{"formula": "NaMnInS3", "sg": "Cmcm", "xc": "r²SCAN, by a search for non-collinear orders", "net moment μ_net with unconstrained spin directions [μB per formula unit]": 0.00}
{"formula": "Cu3Ti2", "sg": "#129", "lab value": "volume 13.67 Å³/atom (diffraction)", "xc": "r²SCAN", "mean atomic volume [Å^3/atom]": 13.5}
{"formula": "Ti3ZnGa6", "sg": "Cmmm", "xc": "r²SCAN", "enthalpy of formation [eV atom⁻¹]": -0.45}
{"formula": "Tl3InCl6", "sg": "C2/m", "xc": "HSEsol", "total magnetic moment per atom [Bohr magnetons per atom]": 0.00}
{"formula": "V4ZrC4", "sg": "#87", "xc": "GGA-PBEsol", "enthalpy of formation [eV atom⁻¹]": -0.61}
{"formula": "hauerite (manganese disulfide)", "sg": "#205", "lab value": "formation enthalpy -223.8 kJ/mol (hauerite, 298 K)", "xc": "r²SCAN+rVV10", "enthalpy of formation [eV atom⁻¹]": -0.74}
{"formula": "TiMnO4", "sg": "#11", "xc": "r²SCAN+U", "site magnetic moment (max.) [μ_B]": 2.65, "magnetisation μ0M [T]": 0.00, "lowest energy among non-FM spin configurations, referenced to FM [meV per magnetic atom]": 0.0}
{"formula": "MnNiRb2Br6", "sg": "#225", "case": "compare: mixture", "xc": "DFT-LDA", "V0 (LDA) [Å^3/atom]": 25.25, "E_f (LDA) [eV atom⁻¹]": -0.981, "maximum atomic moment m_max within the LDA [μ_B]": 3.82}
{"formula": "LuCuMg3S5", "sg": "P3m1", "xc": "HSEsol", "computed direct band gap [eV]": 2.26, "D_calc [g/cm^3]": 4.29, "signed distance to the hull of all other phases (positive above) [meV atom⁻¹]": 51}
{"formula": "LiYb2In3", "sg": "P3m1", "xc": "r²SCAN", "total magnetic moment per atom [Bohr magnetons per atom]": 0.00}
{"formula": "calcium magnesium oxide (CaMgO2)", "sg": "#227", "xc": "r²SCAN+U", "D_calc [g/cm^3]": 3.48}
{"formula": "Co9H", "sg": "Immm", "case": "transition: Curie", "xc": "PBE force theorem", "Curie–Weiss temperature from the magnetic force theorem [K]": 1510, "force-theorem magnon bandwidth [meV]": 684, "force-theorem spin wave stiffness coefficient [meV Å²]": 597}
{"formula": "KBaVO4", "sg": "P-3m1", "xc": "r²SCAN", "enthalpy of formation [eV atom⁻¹]": -2.80}
{"formula": "Cs2KYBr6", "sg": "P42/m", "xc": "r²SCAN+rVV10", "D_calc [g/cm^3]": 4.06, "signed distance to the hull of all other phases (positive above) [meV atom⁻¹]": 4, "cohesive energy per atom [eV atom⁻¹]": 3.70}
{"formula": "InScF6", "sg": "#148", "xc": "r²SCAN", "mean atomic volume [Å^3/atom]": 15.2}
{"formula": "Ag2UGe2", "sg": "#139", "xc": "GGA-PBE", "site magnetic moment (max.) [μ_B]": 2.40, "magnetisation μ0M [T]": 0.00, "unsigned degree of spin polarisation at EF [%]": 0.0, "lowest energy among non-FM spin configurations, referenced to FM [meV per magnetic atom]": -34}
{"formula": "strontium tungstate (SrWO4)", "sg": "#180", "lab value": "SrWO4 (I41/a): formation enthalpy -1639 kJ/mol, or -2.832 eV/atom (298 K, Barin's thermochemical tables)", "xc": "r²SCAN", "enthalpy of formation [eV atom⁻¹]": -2.78}
{"formula": "MoO2H", "sg": "#160", "xc": "r²SCAN+U", "mean atomic volume [Å^3/atom]": 10.5}
{"formula": "NaLiB2F8", "sg": "#14", "xc": "r²SCAN0", "total magnetic moment per atom [Bohr magnetons per atom]": 0.00}
{"formula": "Al4FeRe", "sg": "#65", "xc": "r²SCAN", "enthalpy of formation [eV atom⁻¹]": -0.25}
{"formula": "PaLi3O4", "sg": "#139", "xc": "HSE", "computed direct band gap [eV]": 5.16}
{"formula": "barium tungstate (BaWO4)", "sg": "#4", "xc": "PBE0", "mean atomic volume [Å^3/atom]": 15.2}
{"formula": "Rb2Au3Hg", "sg": "Pmma", "xc": "r²SCAN", "total magnetic moment per atom [Bohr magnetons per atom]": 0.00}
{"formula": "Pt3MnO6", "sg": "#65", "xc": "GGA-PBEsol", "enthalpy of formation [eV atom⁻¹]": -0.75}